* BaV<sub>2</sub>PdO<sub>8</sub> in P-3, (11-20)-plane biaxial strain: +1%: SevenNet-l3i5 (machine-learned potential) volume 15.6 Å^3/atom
* Ti<sub>6</sub>Fe<sub>4</sub>ZnIn in I4/mmm: N12 volume 13.9 Å^3/atom
* AgSeO4 in No. 2: r2SCAN volume 15.4 Å^3/atom
* molybdenum monophosphide in P-6m2, (11-20)-plane biaxial strain: -1%: r²SCAN+rVV10 volume 14.2 Å^3/atom [observed: unstrained MoP (P-6m2): volume = 14.35 Å³/atom (diffraction)]
* Hg<sub>2</sub>ZnSeTe<sub>2</sub> in Imm2, -1.2% [100] uniaxial strain: r2SCAN volume 30.8 Å^3/atom
* B<sub>5</sub>P<sub>3</sub>AsSb in R3m: GFN1-xTB (tight binding) volume 13.1 Å^3/atom
* HfTiSi in P-62m: mBEEF volume 16.8 Å^3/atom
* Sc<sub>3</sub>N<sub>2</sub> in R-3m: PBEsol volume 13.9 Å^3/atom
* LaCu4In in Cmmm: PBEsol volume 16.9 Å^3/atom
* double perovskite strontium aluminum tantalate, -2.4% [001] uniaxial strain: r2SCAN volume 11.7 Å^3/atom
* Na<sub>2</sub>TeI<sub>6</sub> in P-31m: rVV10 volume 39.0 Å^3/atom
* Y<sub>2</sub>CuNi in P4/mmm: HSE12 volume 20.2 Å^3/atom
* ordered Ga<sub>0.5</sub>Al<sub>0.5</sub>P in P-4m2, +1.5% [100] uniaxial strain: PBEsol volume 20.4 Å^3/atom
* In4N3Sb in P3m1: PET-OMat-S (machine-learned potential) volume 19.9 Å^3/atom
* La<sub>2</sub>Au<sub>3</sub>Zn in Pmm2: r2SCAN volume 23.9 Å^3/atom
* ZrSnO<sub>4</sub> in C2/c: r2SCAN volume 11.5 Å^3/atom